Computed values

Tl2VCS (P-6m2), spins ferromagnetic / DFT (LDA) / DOS within ~0.4 eV of EF 0.593 states/eV per atom / spin polarization near the Fermi level 19.93 %
wurtzite GaAs (P63mc), -1.5% biaxial strain in the (0001) plane / DFT-PBE (remark: without LO-TO splitting) / ω_max(Γ) 263 cm-1 [expt.: GaAs (P63mc): highest zone-centre phonon = 267 cm⁻¹ (nanostructure, Raman scattering at room temperature)]
NiAs-type NiTe (P63/mmc), -1% uniaxial strain along [0001] / DFT-PBEsol / average volume per atom 17.6 Å^3/atom [expt.: unstrained NiTe (P63/mmc): volume = 18.15 Å³/atom (diffraction)]
ZrMoS4, sheet / DFT-r2SCAN / EA 6.27 eV
epsilon-iron monosilicide / DFT-r2SCAN / bulk elastic modulus 245 GPa [expt.: bulk modulus = 168.9 GPa (ultrasonic interferometry with synchrotron X-rays)]
zinc-blende aluminum nitride, -1% biaxial strain in the (111) plane / DFT-HSE06 / calculated band-gap energy 4.56 eV [expt.: unstrained AlN (zinc blende, F-43m): band gap = 5.34 eV (indirect)]
ZrHfO4 (Pnc2) / WC / electron band mass 1.23 m_0
HfSiO4 (R-3m) / PET-MAD-S 1.6 (machine-learned potential) / average volume per atom 22.9 Å^3/atom [expt.: HfSiO4 (I41/amd): volume = 10.73 Å³/atom (diffraction)]
Ni2InAs (Pmn21, #31) / MACE-MPA-0 (machine-learned potential) / bulk elastic modulus 103 GPa
KMn2F6 (Imma, #74) / PBE+U / net spin moment 1.00 Bohr magnetons per atom
MnCo2Pd (P4mm, #99), +1% uniaxial strain along [110] / DFT-PBE / calculated band-gap energy 0.00 eV
Ge2Si (P3m1, #156) / DFT-PBE / average volume per atom 22.5 Å^3/atom
Ge4S5Se2Te (Cm, #8) / DFT-PBE / DOS within ~0.4 eV of EF 0.306 states/eV per atom
GeBiSbTe4 (I-4m2, #119) / SevenNet-0 (machine-learned potential) / average volume per atom 33.4 Å^3/atom
YSc2AlN4 (P1), P1 order with 50% unlike pairs / PET-OMAD-S (machine-learned potential) / formation energy per atom -1.72 eV/atom
rock-salt NaCl (Fm-3m) / DFT-PBEsol (remark: without LO-TO splitting) / ω_max(Γ) 168 cm-1 [expt.: NaCl (Fm-3m): highest zone-centre phonon = 164 cm⁻¹ (film, far-infrared transmission)]
antimony telluride, nanosheet, -1.5% biaxial strain in its plane / DFT-HSE06 / EA 3.85 eV
cubic perovskite potassium lead tribromide / DFT-PBEsol / electron band mass 0.18 m_0
NdMnSn (P63mc) / DFT-PBE / formation energy per atom -0.32 eV/atom
Au2PbPAs (Amm2, #38) / DFT (LDA) / DOS within ~0.2 eV of EF 0.354 states/eV per atom
Co2PdNi2 (R-3m, #166) / DFT-r2SCAN / net spin moment 1.11 Bohr magnetons per atom
ScCu2GaO4 (P-3m1, #164), +0.8% uniaxial strain along [0001] / DFT-HSE06 / calculated direct band gap 3.635 eV
Ga2Cd3SnO8 (Cm, #8) / DFT-r2SCAN / average volume per atom 12.8 Å^3/atom
ordered Ge0.375Si0.625 (Cm, #8) / DFT-r2SCAN / shortest Si–neighbor distance in the first coordination shell 2.324 Å / maximum distance from Si to its first-shell neighbors 2.470 Å
sodium thioantimonate (I-43m, #217), +6.75% shear strain between [001] and [110] / GW (G0W0@PBE) / calculated direct band gap 3.368 eV
cristobalite-like boron phosphate, -1% uniaxial strain along [110] / DFT-HSE06 / calculated direct band gap 9.417 eV
ordered Ge0.1875Si0.8125 (Cm, #8), +1% uniaxial strain along [100] / AM05 / calculated band-gap energy 0.44 eV
LuNbP2I2 (Pm) / GW (G0W0@PBE) (remark: doubtful) / calculated band-gap energy 1.64 eV
Pb2MgSe2Te (P-3m1, #164), +2.4% uniaxial strain along [0001] / vdW-DF-C09 / average volume per atom 28.1 Å^3/atom
ordered In0.5Ga0.5N (Cm, #8), +1.6% uniaxial strain along [100], other dimensions held / PET-OMat-S (machine-learned potential) / E_strain 2.567 meV per atom / tension-positive uniaxial stress 3.694 GPa
V4Zn5 (I4/mmm, #139) / DFT-PBEsol / DOS within ~0.2 eV of EF 0.678 states/eV per atom
HfSiC2 (Pm, #6) / PET-MAD-S 1.6 (machine-learned potential) / lowest optical phonon frequency at Γ (imaginary shown as negative) 53.05 cm-1